Within BLYP+D3, a (100)-oriented surface of copper silver sulfide (AgCuS) (space group Pnma, orthorhombic) (7.9 Å film) is found to have a computed bandgap energy of 0.27 eV. Experimentally, bulk AgCuS (room-temperature orthorhombic (beta), Cmc21) has a band gap of 0.9 eV (optical diffuse reflectance).
A free-standing 2D crystal of ordered Hf₀.₈Zr₀.₂SSe (space group Cm, monoclinic) (1 layer) was studied in r2SCAN+rVV10, where its computed bandgap energy equals 1.07 eV.
A (110)-oriented surface of Cs₂CrF₆ (space group Fm-3m, cubic) (6.3 Å film) was studied in r2SCAN meta-GGA (remark: doubtful: the cells may differ in a second way, such as a distortion that only some of them made, so their differences needn't come from the stated change), where its computed bandgap energy equals 0.82 eV.
Within HSEsol, a (110)-oriented surface of Fe₅Si (space group P4/mmm, tetragonal) (7.9 Å film) is found to have a computed bandgap energy of 0.00 eV.
Within HSE06 hybrid DFT, the (010) surface of Au2ZnAl2 (space group Pmmn) (10.8 Å film) is found to have a computed bandgap energy of 0.00 eV.
A (110) film of YPtPdIn (about 12 Å thick, with Al for the outermost In) was studied in HISS, where its computed bandgap energy equals 0.00 eV.
CrRh8 (space group I4/mmm) was studied in HISS, where its computed bandgap energy equals 0.00 eV.
A (100)-oriented surface of Pb₄CdTe₅ (space group C2/m, monoclinic) (7.7 Å film) was studied in r2SCAN meta-GGA, where its computed bandgap energy equals 0.74 eV.
A (001)-oriented surface of sodium monophosphide (NaP) (space group P2₁2₁2₁, orthorhombic) (10.0 Å film) was studied in HSE06 hybrid DFT, where its computed bandgap energy equals 1.67 eV.
Within BEEF-vdW, a (101)-oriented surface of Ba₂Ag₆As₅ (space group I4/mmm, tetragonal) (4.5 Å film) is found to have a computed bandgap energy of 0.00 eV.
A (100)-oriented surface of HfGe (space group Cmcm, orthorhombic) (9.3 Å film) was studied in HSE06 hybrid DFT, where its computed bandgap energy equals 0.00 eV. Experimentally, bulk HfGe (Pnma) has a band gap of 0 eV (metallic, no gap).
A (11-20)-oriented surface of karelianite (divanadium trioxide) (4.8 Å film) was studied in HISS (remark: doubtful), where its computed bandgap energy equals 1.45 eV. When bulk V2O3 (C2/c) is measured, the band gap is 0.6 eV (at an unstated temperature).
Within HSE06 hybrid DFT, the (100) surface of Cs2NbSeCl5 (space group I4mm) (7.3 Å film) is found to have a computed bandgap energy of 2.99 eV.
The (110) surface of MnSn4Te5 (space group I4) (6.9 Å film) was studied in PBEsol+DMFT (remark: not the ground state), where its computed bandgap energy equals 1.05 eV.
Within rMS-RPBEl, ordered Sn₀.₂Ge₀.₈ (space group I4₁/a, tetragonal) is found to have a computed bandgap energy of 0.00 eV.
Within HSE06 hybrid DFT, a (001)-oriented surface of FeRh₂Al₈ (space group Immm, orthorhombic) (5.3 Å film) (remark: not the ground state) is found to have a computed bandgap energy of 0.00 eV.
A (11-20)-oriented surface of SrPtPdO₆ (space group P312, trigonal) (7.8 Å film) was studied in r2SCAN meta-GGA, where its computed bandgap energy equals 0.00 eV.
Ga₃SiCN₃ (space group Pm, monoclinic) was studied in B3LYP, where its computed bandgap energy equals 4.30 eV.
Within HSE06 hybrid DFT, a (10-11)-oriented surface of W₇Co₆ (space group R-3m, rhombohedral) (8.1 Å film) is found to have a computed bandgap energy of 0.00 eV.
Within HSE12, GeAs₂Te₄ (space group C2/m, monoclinic) is found to have a computed bandgap energy of 0.55 eV.
Within HSE06 hybrid DFT, CsLaTe₂ (space group C2/m, monoclinic) is found to have a computed bandgap energy of 2.25 eV.
Within DD-r2SCANH, ordered In₀.₇₅Ga₀.₂₅P₀.₇₅Sb₀.₂₅ (space group Amm2, orthorhombic) is found to have a computed bandgap energy of 1.00 eV.
A (001)-oriented surface of Sr₂IrN₂ (space group I4/mmm, tetragonal) (6.2 Å film) was studied in HSE06 hybrid DFT, where its computed bandgap energy equals 0.00 eV.
CuAlSe2 (space group P42/m) was studied in GW (G0W0 from PBEsol), where its computed bandgap energy equals 3.49 eV. As measured, CuAlSe2 (I-42d) has a band gap of 2.67 eV (295 K).